Computed values

## aluminum vanadate (P-421m)
GGA-PBEsol results
effective mass of electrons: 1.44 m_0

## Ni3Fe2 (R-3m)
EAM (force field) results
bulk elastic modulus: 187 GPa

## WSeO6 (Fm-3m)
LDA results
calculated bandgap energy: 0.0 eV

## Fe3Cr3Ge2 (Amm2)
GGA-PBE results
net magnetic moment μ: 0.8 Bohr magnetons per atom

## ordered Cd0.5Zn0.5S (R-3m)
GGA-PBE results
unit-cell edge length a: 3.740 Å
lattice constant c: 18.48 Å
ρ_calc: 5.382 g/cm^3
mean nearest-neighbour (NN) spacing: 2.616 Å

## Sm3InN (Pm-3m), +1.5% uniaxial strain along [001]
PET-OMat-S (machine-learned potential) results
V/N: 25 Å³/atom
lab value: unstrained Sm3InN (Pm-3m): volume = 23.64 Å³/atom (diffraction)

## cubic SrTiO3 (Pm-3m), -1.5% uniaxial strain along [001]
GGA-PBEsol results
V/N: 12 Å³/atom
lab value: unstrained SrTiO3 (Pm-3m): volume = 11.91 Å³/atom (diffraction)

## ordered Ge0.5Si2.5N4 (Pm), -2.4% equibiaxial strain in (100)
PBE0 results
calculated bandgap energy: 6.5 eV

## Sr2GeTe3 (P-3m1)
LDA results
effective mass of electrons: 0.19 m_0

## Sc2AlN3 (I4/mmm)
LDA results
V/N: 10 Å³/atom

## YAuO2 (P4mm)
LDA results
V/N: 13 Å³/atom

## GaPtMn (P63/mmc)
optB86b-vdW results
net magnetic moment μ: 1.1 Bohr magnetons per atom
lab value: net moment = 1.1 μB/atom (saturated by a field of about 0.5 T along c, from 2 to 50 K, by magnetometry, on a single crystal)